r2SCAN meta-GGA gives orthorhombic Nb2Ti6VZn3 in Cmmm a volume of 16 Å3/atom.
HSE06+D3 gives rhombohedral I6Li2Zr in R-3 a volume of 35 Å3/atom.
DFT-LDA predicts that BaHgAsH in P4/nmm (-1.5% biaxial strain in the (001) plane) has a volume of 21 Å3/atom.
PET-MAD-S 1.6 (machine-learned potential) predicts that monoclinic ordered Hf0.5Ti0.5MoSi2 in Pm (remark: doubtful: it relaxed to a cell whose proportions differ from the given one's by over 8%) has a volume of 15 Å3/atom.
PET-OMAD-S (machine-learned potential) predicts that tetragonal KLiTe2Zn in I-4m2 has a volume of 28 Å3/atom.
MACE-MPA-0 (machine-learned potential) predicts that rhombohedral Mg2O6ScTa in R3 (-0.75% biaxial strain in the (0001) plane) has a volume of 11 Å3/atom.
HISS gives cubic In5Mg3Ni4 in P-43m a volume of 19 Å3/atom.
PET-OMAD-S (machine-learned potential) predicts that wurtsalt N2ZnZr has a volume of 12 Å3/atom.
r2SCAN meta-GGA gives trigonal Ga2InSb2 in P-3m1 a volume of 28 Å3/atom.
r2SCAN meta-GGA gives Cd5S2Se3 in R-3m a volume of 22 Å3/atom.
DFT (PBEsol) gives tetragonal FeHfNiSi2 in I-4m2 (-0.8% uniaxial strain along [001]) a volume of 13 Å3/atom.
DFT (PBEsol) predicts that cubic AgAl6Cu in Fm-3m has a volume of 16 Å3/atom.
DFT-LDA gives tetragonal As2SnZn in P-4m2 a volume of 24 Å3/atom. When As2SnZn (I-42d) is measured, the volume is 25.04 Å³/atom (diffraction).
SCAN predicts that orthorhombic Al5Mo in Amm2 has a volume of 15 Å3/atom. When Al5Mo (R-3c) is measured, the volume is 15.47 Å³/atom (diffraction).
r2SCAN meta-GGA gives tetragonal LaPZn5 in P4/mmm a volume of 20 Å3/atom.
PET-MAD-S 1.6 (machine-learned potential) gives trigonal As2In4NP in P3m1 a volume of 24 Å3/atom.